PBE0@PBE gives MoWTe4 (C2/m) a calculated E_gap of 1.81 eV.
PBE gives TiNbO4 (No. 65) a lattice parameter along the a axis of 6.685 Å, a b lattice parameter of 6.826 Å, a unit-cell edge length c of 2.985 Å, a density of 4.992 g/cc, a mean NN distance of 2.004 Å and a minimum atomic pair distance r_min of 1.988 Å.
PBEsol predicts that EuZn2P2 (P-3m1) has a lattice parameter along the a axis of 4.019 Å, a unit-cell edge length c of 6.721 Å, a density of 6.087 g/cc, a mean NN distance of 2.516 Å and a minimum atomic pair distance r_min of 2.414 Å. Experiment gives EuZn2P2 (P-3m1) a = 4.085, c = 7.002 Å (trigonal anti-La2O3 (CaAl2Si2) type, single crystal, 213 K, single-crystal X-ray diffraction).
LDA predicts that Fe2P-type Pd2Ge has a V/N of 14.4 Å³/atom.
r2SCAN gives a neutral interstitial oxygen atom in ZrMoN2 (No. 187) (32-atom cell, chemical potentials of the pure elements) a defect formation energy of -1.62 eV.
r2SCAN+rVV10 gives a sheet of InGaSe2 (Cm) (2 layers) a valence band maximum below the vacuum level of 5.84 eV.
LDA gives a sheet of TiSSe (P63mc) (2 layers) a DOS within ~0.2 eV of EF of 0.276 states/eV per atom.
PBEsol predicts that LaScTa2O8 (No. 8) has a density of 7.022 g/cc, a mean NN distance of 1.976 Å, a lattice parameter along the a axis of 14.95 Å, a b lattice parameter of 3.889 Å, a unit-cell edge length c of 5.494 Å and a lattice angle β of the conventional cell of 94.10 °.
PBEsol predicts that the (110) surface of Heusler AuAgZn2 (6.6 Å thick) has a mean NN distance of 2.689 Å, a film thickness measured between the outermost atomic centers of 4.673 Å and a minimum atomic pair distance r_min of 2.662 Å.
PBE0 gives lutetium incorporated on the scandium sublattice in ScSbO4 (No. 82) (substituted fraction x = 1/8) a calculated largest Eg near the Fermi energy of 6.208 eV and a calculated energy gap between occupied and unoccupied states of 6.208 eV.
LDA predicts that Sn3S2Se4 (Cm) has a K0 of 39 GPa.
PBE+D3(BJ) predicts that N substituting for Se in InGaSeTe (R3m) (under +1% of biaxial strain in the (0001) plane (on the ordered crystal's own axes), 1 in 7) (remark: doubtful) has a cell spin magnetic moment of 0.149 μB and a maximum local spin moment of 0.015 μB.
PBEsol gives the (110) surface of FeNi2Zn (No. 47) (4.1 Å thick) a DOS within ~0.2 eV of EF of 0.520 states/eV per atom, a spin polarisation in the vicinity of the Fermi level of -24.55 % and a maximum local spin moment of 2.918 μB.
PBEsol predicts that the (100) surface of ordered W0.5Mo0.5Si2 (No. 65) (9.1 Å thick) has a mean NN distance of 2.531 Å, a film thickness measured between the outermost atomic centers of 6.823 Å and a minimum atomic pair distance r_min of 2.501 Å.
r2SCAN+D3(BJ) predicts that ordered InSnO3I0.5Br0.5 (No. 69) (remark: doubtful: it includes the strain energy of another functional's geometry) has an E_mix (ref. InSnO3Br and InSnO3I, both Pmmm) of 7.034 meV per atom.
r2SCAN+D3(BJ) gives the (10-10) surface of Sc2VN3 (No. 164) (13.3 Å thick) a vacuum work function of 2.93 eV.